| formula | space group | case | functional | remark | result | experiment |
|---|---|---|---|---|---|---|
| CdMnSe2 | Pm | +1% biaxial strain in the (100) plane | r²SCAN | - | maximum spin magnetic moment on a single atom 4.394 μB; total energy per atom referenced to zero strain 1.428 meV/atom; average in-plane stress (tensile positive) 0.829 GPa | - |
| Ni3Co5Fe8 | P2/m | biaxial ε∥ = +0.8%, (001) plane | EAM (force field) | doubtful: it relaxed to a cell whose proportions differ from the given one's by over 8% | volume per atom 11 Å^3/atom | - |
| Al2AsSb | P-4m2 | - | PBE | - | electron band mass 0.10 m₀ | - |
| SnPbSSe | Amm2 | external pressure of 6 GPa | r²SCAN | - | computed energy gap 0.6 eV | - |
| NbHfN2 | Pmma | - | PBE | - | density of states within about 0.4 eV of the Fermi energy 0.400 states/eV per atom; energy difference ΔE with respect to the P-6m2 ordered configuration -2.348 meV/atom | - |
| rock salt AgF | Fm-3m | +2.4% [001] uniaxial strain, lateral dimensions fixed | PBEsol | doubtful | density of states within about 0.2 eV of the Fermi energy 0.223 states/eV per atom | - |
| V2Li3SbO6 | C2/m | - | PBE | doubtful | density of states within about 0.4 eV of the Fermi energy 0.413 states/eV per atom; spin polarization near EF 100 % | - |
| HgTe5 | Pmna | - | LDA | - | computed energy gap 0.0 eV | - |
| PdFe | P6_3/mmc | - | EAM (force field) | without LO-TO splitting | highest-frequency Γ mode without LO–TO splitting 240 1/cm | - |
| WC-type NbN | P-6m2 | biaxial ε∥ = -0.8%, (10-10) plane | PBE | - | c-axis lattice parameter 2.858 Å; ρ_calc 8.216 g cm⁻³; average distance from each atom to its closest neighbor 2.223 Å; minimum distance from Nb to its nearest neighbors 2.223 Å; longest Nb bond length in the first coordination shell 2.231 Å; strain component in the direction normal to (10-10) 0.475 % | unstrained NbN (WC type, P-6m2): a = 2.95, c = 2.772 Å (N-deficient, NbN0.80-NbN0.90); unstrained NbN (fcc, Fm-3m): density 8.4 g/cm³ (298 K) |
| RuZrN2 | R-3m | +1.2% shear deformation between [0001] and [1-100] | PBEsol | - | lowest zone-center optical phonon frequency (negative if imaginary) 127.7 1/cm | - |
| ZnSO4 | F-43m | - | HSE06@PBE | - | computed lowest direct band-gap energy E_dir 6.204 eV | - |
| Al2Zn3Ge3N8 | Pm | -2.4% uniaxial strain parallel to [100] | PBEsol | - | volume per atom 11 Å^3/atom | - |
| NbV | P2_1/m | - | PBEsol | without LO-TO splitting | highest-frequency Γ mode without LO–TO splitting 242 1/cm | - |
| PbSiCSn | R3m | external pressure of 3 GPa | WC | - | density of states within about 0.2 eV of the Fermi energy 0.325 states/eV per atom | - |
| GaAlO3 | R32 | - | PBEsol | - | electron band mass 0.32 m₀ | - |
| CdPbCs2Br6 | Pmm2 | +1.2% uniaxial strain parallel to [010] | LDA | - | volume per atom 35 Å^3/atom | - |
| ordered W0.75Mo0.25O3 | P4 | biaxial ε∥ = -1.5%, (001) plane | PBEsol | - | volume per atom 13 Å^3/atom | - |
| beta-MoSi2 | - | biaxial ε∥ = +1%, (0001) plane | PBE | - | lowest zone-center optical phonon frequency (negative if imaginary) 189.3 1/cm | - |
| Cd2STe | Cm | - | r²SCAN | - | volume per atom 30 Å^3/atom | - |
| ThGa2 | P6/mmm | - | LDA | - | volume per atom 21 Å^3/atom | volume 22.17 Å³/atom (diffraction) |
| Ti2WHfO8 | Cmmm | -1% uniaxial strain parallel to [100] | r²SCAN | - | total magnetic moment per atom 0.2 μB/atom | - |
| NiCo2Fe3 | P4/mmm | - | WC | - | total magnetic moment per atom 2.1 μB/atom | - |
| Sn3CuAu2 | C2/m | biaxial ε∥ = -2.4%, (100) plane | BLYP | - | volume per atom 24 Å^3/atom | - |
| AlSc2YN4 | R3m | - | r²SCAN | without LO-TO splitting | highest-frequency Γ mode without LO–TO splitting 688 1/cm | - |
| NbV3O8 | Cm | - | PBEsol | - | ΔEf -2.5 eV atom⁻¹ | - |
| MoTaSe4 | - | nanosheet, in-plane uniaxial ε = +3%, ⊥ shortest lattice translation | PBEsol | - | density of states within about 0.2 eV of the Fermi energy 0.547 states/eV per atom | - |
| β-Nb2N | P-31m | biaxial ε∥ = -3.6%, (0001) plane | revTPSS | - | computed energy gap 0.0 eV | unstrained Nb2N (hexagonal, P63/mmc): band gap 0 eV (a metal, no gap) |
| Sr3GeSe4 | Pm-3m | - | PBEsol | - | volume per atom 28 Å^3/atom | - |
| Bi3AsSe6 | - | nanosheet | PBE | - | lattice constant a 4.082 Å; lattice parameter b 7.133 Å; average distance from each atom to its closest neighbor 2.788 Å; vertical distance between the top and bottom atoms 7.003 Å; minimum distance from As to its nearest neighbors 2.495 Å; longest As bond length in the first coordination shell 3.175 Å | - |
| Si4GeCSn2 | Cm | biaxial ε∥ = +1.5%, (001) plane | MACE-MPA-0 (machine-learned potential) | - | total energy per atom referenced to zero strain 3.539 meV/atom; average in-plane stress (tensile positive) 1.749 GPa | - |
| Y3KS3TeSe | P-6 | - | revPBE | - | electron band mass 0.65 m₀ | - |